Computed values

compound	space group	theory	remark	volume [Å³ per atom]	experimental value
ZnO	-	r2SCAN meta-GGA	-	11.9	volume 11.90 Å³/atom (293 K, diffraction)
brookite TiO2	Pbca	Buckingham (force field)	-	10.6	volume 10.72 Å³/atom (diffraction)
In2GaAl2P5	R3m, no. 160	GFN1-xTB (tight binding)	-	23.5	-
Li2PdO2	Immm, no. 71	DFT (PBE)	-	10.8	volume 10.41 Å³/atom (diffraction)
ZnSnSb2	I-42d, no. 122	MACE-MPA-0 (machine-learned potential)	-	32.2	-
KMg4AsO3	P-6m2, no. 187	SevenNet-0 (machine-learned potential)	-	19.3	-
Be4TeSe3	P-43m	PET-MAD-S 1.6 (machine-learned potential)	-	18.5	-
InGaNAs	P3m1, no. 156	DFT (PBEsol)	-	18.8	-
CuInHfO4	Imma, no. 74	MACE-MPA-0 (machine-learned potential)	doubtful: the cells may differ in a second way, such as a distortion that only some of them made, so their differences needn't come from the stated change	12.7	-
CdZn2O3	R3, no. 146	DFT (PBEsol)	-	13.1	-
BiSbI6	R3, no. 146	PBE+D3(BJ)	-	41.3	-
InGa2As3	I-4m2, no. 119	PBE+D3(BJ)	-	24.8	-